DFT results

crystal, symmetry, method, result, experiment
Sr3B2N4, Cmmm, r2SCAN, D_calc 3.80 g/cm³; signed distance to the hull of all other phases (positive above) 17 meV per atom; cohesive energy 5.37 eV/atom, "Sr3B2N4 (α, cubic, Im-3m): density = 3.8 g/cm³ (calculated from X-ray cell)"
MoCu₂O₄, C2/c, r2SCAN+U, D_calc 5.47 g/cm³; signed distance to the hull of all other phases (positive above) 41 meV per atom, -
Ag₂SiSe₃, Cmc2₁, r2SCAN+rVV10, D_calc 5.50 g/cm³; signed distance to the hull of all other phases (positive above) 40 meV per atom; cohesive energy 3.50 eV/atom, -
Mo₂TaTi, Fm3̄m, r2SCAN, D_calc 10.79 g/cm³; signed distance to the hull of all other phases (positive above) 56 meV per atom; cohesive energy 6.08 eV/atom; density of states at the Fermi energy 1.19 per eV per atom, -
Ni₂N, P4/mmm, r2SCAN, D_calc 7.79 g/cm³; signed distance to the hull of all other phases (positive above) 95 meV per atom; cohesive energy 4.61 eV/atom; density of states at the Fermi energy 0.66 per eV per atom, -
Hg₂Cu₃Pd₂, I4mm, r2SCAN, D_calc 12.77 g/cm³; signed distance to the hull of all other phases (positive above) 63 meV per atom; cohesive energy 3.04 eV/atom; density of states at the Fermi energy 0.29 per eV per atom, -
AlP, Pbca, r2SCAN, D_calc 2.24 g/cm³; signed distance to the hull of all other phases (positive above) 77 meV per atom; cohesive energy 4.17 eV/atom, "AlP (F-43m): cohesive energy = 4.31 eV per atom (with the zero-point energy taken out); AlP (cubic, F-43m): density = 2.4 g/cm³ (300 K)"
Sr3SnSe3S, R3m, r2SCAN+rVV10, D_calc 4.62 g/cm³; signed distance to the hull of all other phases (positive above) 12 meV per atom; cohesive energy 4.48 eV/atom, -
Pt₆IrGe, Fm3̄m, r2SCAN, D_calc 19.73 g/cm³; signed distance to the hull of all other phases (positive above) 85 meV per atom; cohesive energy 5.71 eV/atom; density of states at the Fermi energy 0.88 per eV per atom, -
Pa₂ThTe₉, P1̄, optB86b-vdW, D_calc 7.85 g/cm³; density of states at the Fermi energy 0.222 per eV per atom, -
MoIrO₄, P2/c, r2SCAN+U, D_calc 8.88 g/cm³; density of states at the Fermi energy 0.141 per eV per atom, -
NbTa₅Cs₆BrF₃₅, P1, r2SCAN+rVV10, D_calc 4.92 g/cm³, -
Ba4ZnO5, Imm2, r2SCAN, D_calc 6.03 g/cm³; cohesive energy 4.88 eV/atom, -
TcNb₁₀Bi₄TeO₃₆, P1, r2SCAN, D_calc 6.34 g/cm³; signed distance to the hull of all other phases (positive above) 16 meV per atom, -
PbAuPd₂, P4/mmm, r2SCAN, D_calc 14.37 g/cm³; signed distance to the hull of all other phases (positive above) 50 meV per atom; cohesive energy 3.79 eV/atom; density of states at the Fermi energy 0.48 per eV per atom, -
Mo₃Ca₂As₃, P6̄m2, r2SCAN, D_calc 5.87 g/cm³; cohesive energy 4.46 eV/atom; density of states at the Fermi energy 0.144 per eV per atom, -
ScTc4Ge2, Pnnm, PBEsol, D_calc 8.90 g/cm³; signed distance to the hull of all other phases (positive above) 21 meV per atom; density of states at the Fermi energy 0.57 per eV per atom, -
Pd₈TaTi₅, Pmmm, r2SCAN, D_calc 9.71 g/cm³; signed distance to the hull of all other phases (positive above) 26 meV per atom; cohesive energy 5.14 eV/atom; density of states at the Fermi energy 0.74 per eV per atom, -
Cu15Sb4BS20, I-4, r2SCAN, D_calc 4.69 g/cm³; signed distance to the hull of all other phases (positive above) 20 meV per atom; cohesive energy 3.66 eV/atom; density of states at the Fermi energy 0.32 per eV per atom, -
ScGe₄Te₂, R3̄m, r2SCAN, D_calc 5.21 g/cm³; signed distance to the hull of all other phases (positive above) 116 meV per atom; cohesive energy 3.85 eV/atom; density of states at the Fermi energy 0.30 per eV per atom, -
Hf₄P₃N₂, P6₃/mmc, r2SCAN, D_calc 9.50 g/cm³; signed distance to the hull of all other phases (positive above) 20 meV per atom; cohesive energy 6.58 eV/atom; density of states at the Fermi energy 0.26 per eV per atom, -
AlAcF₆, R3̄, r2SCAN, D_calc 6.31 g/cm³; signed distance to the hull of all other phases (positive above) -1 meV per atom; cohesive energy 5.77 eV/atom, -
CuK₂As, Cmcm, r2SCAN+rVV10, D_calc 3.33 g/cm³; signed distance to the hull of all other phases (positive above) -27 meV per atom; cohesive energy 2.71 eV/atom, -
KSbS₂, C2/c, PBEsol, D_calc 3.26 g/cm³; signed distance to the hull of all other phases (positive above) -29 meV per atom, density = 3.19 g/cm³ (direct density measurement)
BaY5Sb2Te4, P4/mmm, r2SCAN, D_calc 5.85 g/cm³; signed distance to the hull of all other phases (positive above) 90 meV per atom; cohesive energy 4.60 eV/atom; density of states at the Fermi energy 0.39 per eV per atom, -
Ti₂HfO₆, P3̄1m, r2SCAN, D_calc 6.24 g/cm³; signed distance to the hull of all other phases (positive above) 36 meV per atom; cohesive energy 7.09 eV/atom, -
Al₂Ag₇, P3̄m1, r2SCAN, D_calc 8.85 g/cm³; cohesive energy 3.04 eV/atom; density of states at the Fermi energy 0.267 per eV per atom, -
TaTiMgLiO₆, R3, r2SCAN, D_calc 5.68 g/cm³; signed distance to the hull of all other phases (positive above) 23 meV per atom; cohesive energy 6.37 eV/atom, -
Ir₄Mn₅NaAs, P4/nmm, r2SCAN, D_calc 11.30 g/cm³; signed distance to the hull of all other phases (positive above) 143 meV per atom; cohesive energy 4.80 eV/atom; density of states at the Fermi energy 0.47 per eV per atom, -
BiSbO₇Se, R3̄, r2SCAN+rVV10, D_calc 6.06 g/cm³; cohesive energy 3.96 eV/atom, -
FeCo2Pd3, P4/mmm, r2SCAN, D_calc 10.34 g/cm³; signed distance to the hull of all other phases (positive above) 47 meV per atom; cohesive energy 4.47 eV/atom; density of states at the Fermi energy 0.62 per eV per atom, -
Cu₂ZrP₂, P3̄m1, r2SCAN, D_calc 6.05 g/cm³; signed distance to the hull of all other phases (positive above) -79 meV per atom; cohesive energy 4.83 eV/atom; density of states at the Fermi energy 0.11 per eV per atom, -